- PtLa2Se(11-20) slab [P63/mmc], 8.2 Å film: vdW-DF2 (remark: doubtful: it includes the strain energy of another functional's geometry) surface energy 0.8 J m-2
- ordered CdSe0.5Te0.5(010) slab [Cm], 11.1 Å film: HSE06 nearest-neighbor distance averaged over all atoms 2.673 Å, z_max − z_min of the slab's atomic positions 9.596 Å, separation of the closest pair of atoms 2.572 Å
- Pd3MgP [P-1], point defect Pd_P (q = 0), 30-atom cell, from the pure elements: r²SCAN E_f 1.8 eV
- GaAg3Sr [I4mm], point defect V_Ga (q = 0), 25-atom cell, from the pure elements: BEEF-vdW (remark: doubtful: it includes the strain energy of another functional's geometry) E_f -0.9 eV
- ordered Zr3Se1.5S0.5 [Amm2]: HSE06 ΔEf -1.3 eV/atom
- ZnIr2Cr(110) slab [P4/mmm], 7.7 Å film: vdW-DF-cx near-Fermi-level density of states (DOS, window half-width ≈ 0.2 eV) 0.745 states/eV per atom
- Fe4CoGa [P4/mmm]: N12 near-Fermi-level density of states (DOS, window half-width ≈ 0.2 eV) 0.894 states/eV per atom, spin polarisation near the Fermi level -60.31 %, largest single-site spin moment (m_max) 2.578 Bohr magnetons
- SnGaIrCa(110) slab [Cmc21], 11.8 Å film: HSE06 work function 4.5 eV
- CuH3NCl [I213], neutral N-on-Cl antisite, 48-atom cell, from the pure elements: r²SCAN E_f 5.4 eV
- Zr2Au2AlGa [P-4m2]: r2SCAN+D3(BJ)-ATM average volume per atom 20 Å³ per atom
- CuAg2Mg [Fm-3m]: MACE-MPA-0 (machine-learned potential) lowest optical phonon frequency at Γ (imaginary shown as negative) 99.92 1/cm
- Fe3GeTe2 [P63/mmc], point defect V_Fe (q = 0) (10-fold site), 36-atom cell, from the pure elements: r2SCAN+D3(BJ) (remark: doubtful: it includes the strain energy of another functional's geometry) E_f 0.8 eV
- Ga4Cr [R-3m], point defect Co_Cr, 1 in 5: r²SCAN unit-cell parameter a 7.886 Å, c 4.820 Å, average distance from the dopant site to its 8 nearest neighbors 2.406 Å, change in average atomic volume -1.453 %
- Cu3Fe4TmO12 [Im-3]: PBEsol unit-cell parameter a 7.078 Å [measured: a = 7.292 Å (100 K, diffraction)]
- In4MgSr5 [P4/mmm]: PET-OMat-S (machine-learned potential) (remark: doubtful: it relaxed to a cell whose proportions differ from the given one's by over 8%) ΔEf -0.4 eV/atom
- YRu2Ga2C [P4/mmm], neutral C vacancy, 24-atom cell, from the pure elements: SevenNet-0 (machine-learned potential) E_f 0.5 eV